r²SCAN predicts that Sr₂ZrTiO₆ [P2₁/c] has a cell volume per atom of 12.9 Å^3/atom. r2SCAN+rVV10 predicts that CsRbPd2F6 [I422] (no spin) has a cell volume per atom of 16.1 Å^3/atom. r²SCAN predicts that Na2AuBi [Cmme] has a cell volume per atom of 27.8 Å^3/atom. r²SCAN predicts that ZrTiCu₂ [Fm3̄m] has a cell volume per atom of 16.0 Å^3/atom. r2SCANh predicts that LiMgP [P4/nmm] has a cell volume per atom of 18.3 Å^3/atom. r²SCAN predicts that SmMn4Al8 [I4/mmm] has a cell volume per atom of 15.7 Å^3/atom. r²SCAN gives Ca2LaF7 [I4/mmm] a cell volume per atom of 12.9 Å^3/atom. r2SCAN+rVV10 gives erbium bromide [P3̄1m] a cell volume per atom of 33.4 Å^3/atom. r2SCAN+U predicts that LiMnWCl₆ [P312] has a cell volume per atom of 22.6 Å^3/atom. HSEsol predicts that indium oxychloride [C2/m] has a cell volume per atom of 18.6 Å^3/atom. r2SCAN+U+rVV10 predicts that Li₂CoCl₄ [Cmmm] has a cell volume per atom of 18.6 Å^3/atom. r2SCAN+rVV10 predicts that RuPS [P2₁/c] has a cell volume per atom of 14.9 Å^3/atom. r²SCAN gives Ce7O12 [R-3] a cell volume per atom of 15.6 Å^3/atom. When Ce7O12 (R-3) is measured, the volume is 15.64 Å³/atom (diffraction). PBE gives BaP₂N₄ [Ima2] a cell volume per atom of 13.6 Å^3/atom. r2SCAN+U gives Mn₂FeNbO₆ [R3] a cell volume per atom of 11.2 Å^3/atom. r²SCAN predicts that CeNi₄Cd [F4̄3m] has a cell volume per atom of 14.3 Å^3/atom. In the lab, it shows a volume of 14.72 Å³/atom (diffraction). r²SCAN gives NaInSn₂ [P2₁2₁2₁] a cell volume per atom of 30.0 Å^3/atom. r2SCAN+U gives KNiO₃ [P6₃/mmc] a cell volume per atom of 13.8 Å^3/atom. r2SCAN+U predicts that Li₅V₃Te₇O₃₀ [P1] has a cell volume per atom of 11.9 Å^3/atom. r²SCAN predicts that Mg₄ZnO₅ [C2/m] has a cell volume per atom of 9.4 Å^3/atom. r²SCAN gives Zr2Ge [I4/mcm] a cell volume per atom of 20.0 Å^3/atom. r²SCAN gives Cu2FeS2Cl [I-4m2] a cell volume per atom of 18.6 Å^3/atom. r²SCAN predicts that Rb₂NiAs₂ [Pnma] has a cell volume per atom of 30.2 Å^3/atom. r²SCAN predicts that Ta₂OsB₂ [P4/mnc] has a cell volume per atom of 11.9 Å^3/atom.